crystal	symmetry	measured	method	result
Au1 Cl6 Cu1 Rb1	P1, triclinic	-	r²SCAN+U+rVV10	μ_Cu 0.56 μ_B
Ru1 Si1 Zr1	Pnma, orthorhombic	-	r2SCAN	N(E_F) 0.31 per eV per atom
As1 Ga1 La2	Cmcm, orthorhombic	-	r²SCAN+rVV10	mean imaginary dielectric constant ε₂ due to interband transitions at wavelengths of 800 to 2500 nm 12
Cl6 In2 La1 Tl1	R3, rhombohedral	-	r²SCAN+rVV10 shifted to the HSE06 gap	n(0) 2.02; electronic part of the relative permittivity (ε_el) 4.07; n(589 nm) 2.10; optical birefringence (λ → ∞) 0.045; birefringence at 589 nm 0.072; Abbe value 16
C₇H₅Br₂NO₂	P-1, triclinic	-	r²SCAN+rVV10	occupation n_2p per C atom 2.7; centre of gravity of the occupied C 2p states with respect to the top of the valence band -5.49 eV; occupation n_1s per H atom 0.6; centre of gravity of the occupied H 1s states with respect to the top of the valence band -7.05 eV; occupation n_2p per O atom 4.6; centre of gravity of the occupied O 2p states with respect to the top of the valence band -5.40 eV
Ir3 Ti1 Y2	P6₃/mmc, hexagonal	-	r2SCAN	C_abs/V of a small sphere in water (400–700 nm) 12 μm²/μm³; C_abs/V of a small sphere in water (700–1350 nm) 4.5 μm²/μm³
Co2 In3 La3	C2/m, monoclinic	-	r2SCAN	occupation n_5s per In atom 1.2; centre of gravity of the occupied In 5s states with respect to the Fermi energy -5.68 eV; occupation n_5p per In atom 2.1; centre of gravity of the occupied In 5p states with respect to the Fermi energy -1.96 eV
Na2 Ni1 O8 Se2	P-1, triclinic	-	r²SCAN+U	effective DOS N_v (T = 300 K) 6.7e+20 per cm³; E(VB) − E(VB−1) in the spin channel of the valence-band maximum 0.40 eV; separation of the valence-band edges of the two spin channels 0.26 eV
As1 Ir1 La4 Se2	P2/m, monoclinic	-	r²SCAN+rVV10	mean imaginary dielectric constant ε₂ due to interband transitions at wavelengths of 800 to 2500 nm 6.5
Cu1 Pt4 W1	C2/m, monoclinic	-	r2SCAN	E_f -0.22 eV atom⁻¹
Br1 Cd1 Cl4 Ga1	C2/m, monoclinic	-	r²SCAN+rVV10	energy separation between the two highest valence bands 0.04 eV
Co4 La1	I4/mmm, tetragonal	-	r2SCAN	μ_La -0.23 μ_B
Al10 Fe2 Yb1	Cmcm, orthorhombic	band gap 0 eV (a metal, no gap)	r2SCAN	calculated band gap with SOC 0.00 eV
Au1 Pd9 Sb2	P4/mmm, tetragonal	-	r2SCAN	C_abs/V of a small sphere in water (400–700 nm) 14 μm²/μm³; C_abs/V of a small sphere in water (700–1350 nm) 3.1 μm²/μm³
K2 Ni1 Se4 V1	Fddd, orthorhombic	-	r²SCAN+rVV10	average spin moment per Ni atom including induced moments 1 μ_B
ordered Sb₂Se₁.₅S₁.₅	Pmc2₁, orthorhombic	-	r²SCAN+rVV10	pressure coefficient of the band gap dE_g/dP -33.2 meV/GPa; calculated volume deformation potential of the band gap a_V 0.90 eV; calculated change in the smallest direct energy gap per unit volumetric strain 0.14 eV; bulk modulus 27.2 GPa
Ti5In2Al	I4/mmm	-	r2SCAN	log-log slope of magnetic moment versus volume 2.47; bulk modulus 104 GPa
Cs2KVBr6	Fm-3m	-	HSE06	largest sphere-integrated V moment magnitude 1.83 μ_B
ordered TiMnIrGa₀.₅Al₀.₅	C222, orthorhombic	-	r2SCAN	average spin moment per Mn atom including induced moments 3.99 μ_B
Bi2 Cs8 S1	Immm, orthorhombic	-	r²SCAN+rVV10	occupation n_3p per S atom 5.4; centre of gravity of the occupied S 3p states with respect to the top of the valence band -1.91 eV
Na3 Pb2 Se6 U1	C2/m, monoclinic	-	HSE06	calculated bandgap 1.74 eV
N2 Ti3 Zn1	P6₃/mmc, hexagonal	-	r2SCAN	ε_2 at 0.5 eV excluding the intraband (Drude) term 69; ε_2 at 0.75 eV excluding the intraband (Drude) term 46; ε_2 at 1 eV excluding the intraband (Drude) term 37; ε_2 at 1.25 eV excluding the intraband (Drude) term 43; ε_2 at 1.5 eV excluding the intraband (Drude) term 31; ε_2 at 2 eV excluding the intraband (Drude) term 19
Co2 P2 Th1	P4/nmm, tetragonal	-	r2SCAN	volume 14.7 Å^3/atom
AgAl3	P-1	-	r2SCAN	optical reflectivity R at 450 nm 78 %; optical reflectivity R at 550 nm 76 %; optical reflectivity R at 633 nm 78 %; optical reflectivity R at 650 nm 78 %